| Formula | Symmetry | Case | Theory | Remark | Electron affinity (EA) [eV] | lab value |
|---|---|---|---|---|---|---|
| (110)-oriented zinc-blende indium phosphide surface | - | 4.2 Å thick | r²SCAN | - | 3.52 | electron affinity = 4.4 eV ((110) face, derived from the photoelectric threshold) |
| CdI2-type hafnium disulfide | - | freestanding sheet, 1-layer | optB88-vdW | - | 5.36 | - |
| (11-20)-oriented rhombohedral germanium telluride surface | - | 12.5 Å thick | DFT-LDA | - | 4.15 | GeTe (R3m): electron affinity = 4.2 eV (2e+20 carriers per cm³, from Al-Al2O3-GeTe junction, tunnelling) |
| 1T-SnSe2 | P-3m1 | sheet, 1 layer | PBEsol+D3(BJ) | - | 5.28 | SnSe2 (P-3m1): electron affinity = 5.18 eV (n-type) |
| BiSbSeTe2 | C2/m | freestanding sheet, 2 layers thick | DFT-LDA | - | 4.74 | - |
| (11-20)-oriented In2NP surface | P3m1 | 3.9 Å thick | r²SCAN | - | 3.66 | - |
| ordered In0.75Ga0.25Se | Cm | freestanding sheet, 1-layer | PBE+D3(BJ) | doubtful | 4.29 | - |
| hexagonal La2O3 | P-3m1 | (0001) surface, 18.1 Å film | GGA-PBEsol | - | 1.61 | La2O3 (P-3m1): electron affinity = 1.9 eV |
| sodium bismuth sulfide (NaBiS2) | R-3m | (11-20) surface, 8.0 Å thick | GGA-PBEsol | - | 2.99 | - |
| (100)-oriented ordered Sc0.6Al0.4N surface | C2/m | 13.9 Å thick | r²SCAN | - | 3.30 | - |
| ordered Sb2Se1.5S1.5 | P2/m | freestanding sheet, 2 layers thick | r²SCAN+rVV10 | - | 4.93 | - |
| Hg2SeTe | Pmc21 | (110) surface, 11.6 Å film | PBE+D3(BJ) | - | 4.70 | - |
| ZnHgSTe | P3m1 | (11-20) surface, 8.6 Å film | r²SCAN | - | 4.27 | - |
| (11-20)-oriented SrLi4CTe surface | R3m | 6.4 Å thick | HSE | doubtful: the cells may differ in a second way, such as a distortion that only some of them made, so their differences needn't come from the stated change | 2.62 | - |
| In5Sb4Bi | R3m | (11-20) surface, 7.0 Å film | GGA-PBEsol | - | 4.42 | - |
| rubidium oxide (Rb2O) | R-3m | (10-11) surface, 7.3 Å thick | GGA-PBEsol | - | 1.36 | - |
| Cd3STe2 | I-4m2 | (100) surface, 4.5 Å film | GGA-PBEsol | - | 3.81 | - |
| w-BN | P63mc | (10-10) surface, 6.6 Å film | HSE06@PBE | - | 1.02 | BN (cubic, F-43m): electron affinity = -0.3 eV |
| (100)-oriented In3AsSb2 surface | I-4m2 | 4.5 Å thick | GGA-PBEsol | - | 3.95 | - |
| CdZnTe2 | R3m | (11-20) surface, 8.9 Å film | GGA-PBEsol | - | 3.67 | - |
| Na3ScCl6 | P21/c | (010) surface, 3.6 Å film | r²SCAN | - | 4.31 | - |
| GeSiCSn | P3m1 | (11-20) surface, 7.5 Å film | GGA-PBE | - | 4.39 | - |
| AlIn3Ga2Se6 | - | freestanding sheet | LAK | doubtful | 3.67 | - |
| (11-20)-oriented RbBa2PCl2 surface | P-6m2 | 8.9 Å thick | r²SCAN | - | 1.46 | - |
| (110)-oriented K2RbCl3 surface | I4/mmm | 9.5 Å thick | HSE06@PBE | - | 1.00 | - |
| (11-20)-oriented rhombohedral lithium niobate surface | R3c | 10.4 Å thick | HSE06@PBE | - | 2.81 | LiNbO3 (R3c): electron affinity = 1.5 eV |
| (11-20)-oriented ordered Ga0.8Al0.2P surface | R3m | 7.7 Å thick | r²SCAN | - | 4.20 | - |
| (10-10)-oriented wurtzite aluminum nitride surface | - | 8.1 Å thick | GGA-PBEsol | - | 3.13 | AlN (P63mc): electron affinity = 1.9 eV |
| InAl4P2As3 | R3m | (11-20) surface, 4.0 Å film | GGA-PBEsol | - | 3.78 | - |
| GeBiSbTe4 | R3m | freestanding sheet, 2 layers thick | rSCAN | doubtful | 4.14 | - |
| In5GaTe3Se3 | Cm | freestanding sheet, 1-layer | PBEsol+D3 | - | 4.18 | - |
| Mg3ZnO4 | R-3m | (11-20) surface, 7.5 Å film | HSEsol | - | 2.87 | - |